1. In2GaAlAs4 (space group Cm), (010) surface, 6.2 Å film: HSE06@PBE computed energy gap 0.89 eV
2. Hf2SnGeSi2N8 (space group Pm): PBE0@PBE computed energy gap 3.46 eV
3. Bi2O2S (space group I4/mmm), (101) surface, 3.7 Å film: PBE computed energy gap 1.82 eV
4. beta-GaAlO3 (space group C2/m), (100) surface, 17.9 Å film: PBE computed energy gap 3.09 eV [expt.: GaAlO3 (alloy, R-3c): band gap = 6.45 eV (film, XPS energy-loss onset)]
5. LiAl3, (100) film, about 10 Å thick, with Pb for the outermost Al: PW91 computed energy gap 0.00 eV
6. Si<sub>3</sub>H (space group No. 164), 2D sheet, 1-layer-thick film: HSEsol computed energy gap 1.47 eV
7. zinc-blende cadmium selenide: HSE06 computed energy gap 1.45 eV [expt.: band gap = 1.71 eV (zinc blende)]
8. ScGaO<sub>3</sub> (space group No. 148): HSE03 computed energy gap 5.70 eV
9. 2H-tungsten ditelluride (space group No. 194), 2D sheet, 1-layer-thick film: HSE06@PBE computed energy gap 1.47 eV [expt.: WTe2 (Pmn21): band gap = 0.07 eV (nanostructure, 1 layer, micro-focus laser ARPES at 30-40 K)]
10. Ru2Al3 (space group I4/mmm), (001) surface, 21.5 Å film: PBEsol computed energy gap 0.00 eV
11. YSc<sub>2</sub>InAlN<sub>5</sub> (space group No. 44): HSE06 computed energy gap 1.87 eV
12. W<sub>3</sub>S<sub>3</sub>TeSe<sub>2</sub> (space group No. 8): rev-vdW-DF2 computed energy gap 0.73 eV
13. NaTaN<sub>2</sub> (space group No. 166): revTPSS computed energy gap 1.30 eV
14. monoclinic HfO2 (space group P21/c): HSE06 computed energy gap 5.58 eV [expt.: band gap = 5.8 eV (monoclinic)]
15. cubic antiperovskite Ba<sub>3</sub>NBi: PBE+D4 computed energy gap 0.00 eV
16. BaGaO<sub>2</sub>F (space group No. 123): PBEsol computed energy gap 0.49 eV
17. SnGe<sub>2</sub>STe<sub>2</sub> (space group No. 8), (010) facet, thickness t = 6.3 Å: PBE0@PBE computed energy gap 1.59 eV
18. Na<sub>2</sub>ZnSnO<sub>4</sub> (space group No. 12): HSE06@PBE computed energy gap 3.50 eV
19. GaAlN<sub>2</sub> (space group No. 8): HSE06@PBE computed energy gap 4.04 eV
20. orthorhombic tridymite (silica) (space group No. 20): PBEsol computed energy gap 5.66 eV [expt.: SiO2 (phase not stated): band gap = 9.0 eV (300 K)]
21. sodium iron arsenide (NaFeAs) (space group No. 129), (100) facet, thickness t = 9.7 Å: PBE (remark: doubtful) computed energy gap 0.00 eV
22. KAlF4 (space group I-4m2), (100) surface, 7.3 Å film: PBE computed energy gap 6.40 eV
23. InGaSe<sub>2</sub> (space group No. 186): HSEsol computed energy gap 1.12 eV
24. niobium tetrachloride (NbCl<sub>4</sub>) (space group No. 12): vdW-DF-cx computed energy gap 0.93 eV